Simulation summary

formula; symmetry; case; functional; remark; volume [Å³/atom]; lab value
Cd3 Hg1 S3 Te1; R3m; -; r2SCAN; -; 27.8; -
Lu4AsP3; Pm-3m; -; r2SCAN; -; 21.5; -
Ta3TiW2C3; P3m1; -; PBEsol; -; 13.0; -
Ba2 Bi1 O9 Pb2 Sc1; Cmmm; -; HSE06; -; 14.8; -
Co1 Cu3 Ti4; Pmm2; -; PBEsol; -; 13.6; -
Cu3Au-type PdCu3; -; -1.5% [110] uniaxial strain; OFR2; -; 12.2; unstrained PdCu3 (Pm-3m): volume 12.56 Å³/atom (diffraction)
Cu1 Mn2 Ni1 Se4; P-42m; -; PBEsol; -; 20.3; -
Cs3AlF6 (cesium hexafluoroaluminate); I4/mmm; -; LDA; -; 18.3; Cs3AlF6 (Fm-3m): volume 20.26 Å³/atom (diffraction)
Nb3 Ta2 W3; Immm; -; PET-MAD-S 1.6 (machine-learned potential); -; 17.3; -
delafossite RhPdO2; -; -1.6% [0001] uniaxial strain; r2SCAN; -; 12.1; -
Mn6 Mo2 Nb1 Si3; C2/m; -; HISS; -; 11.8; -
Cr4 Ir1 Rh1 Si2; P-4m2; -; r2SCAN; doubtful; 12.9; -
Hg3ZnTe4; Amm2; -; PBEsol; -; 32.9; -
Al1 C1 N2 Ti4; P-6m2; -; r2SCAN; -; 11.6; -
C6H2B2Cl2Se4; P-1; -; r2SCAN+D3(BJ); -; 19.1; -
Cd1 In2 Te2; P2_1/m; -; r2SCAN; -; 31.4; -
Ge1 Hg1 Pb2 Te4; Cmmm; -; PET-MAD-S 1.6 (machine-learned potential); -; 31.8; -
rock-salt lanthanum monosulfide; Fm-3m; -; PBEsol; -; 24.5; volume 25.08 Å³/atom (diffraction)
MgZn3Se4; P3m1; -; vdW-DF-cx; -; 24.4; -
Co1 Ni1 Pt10; P2/m; -; HSE06; not the ground state; 15.0; -
Cu3 Ga1 S6; Cmmm; -; MS-B86bl; doubtful: it relaxed to a cell whose proportions differ from the given one's by over 8%; 18.4; -
1T-molybdenum disulfide; -; -; r2SCAN+D3(BJ); -; 17.6; MoS2 (R3m): volume 17.61 Å³/atom (diffraction)
Cu4 Ga1 Ge3; R3; -; PBEsol; -; 14.3; -
Co1 Ni1 Pt1 Si3; Pmm2; -2.4% [100] uniaxial strain; PET-OMat-S (machine-learned potential); doubtful: it relaxed to a cell whose proportions differ from the given one's by over 8%; 13.8; -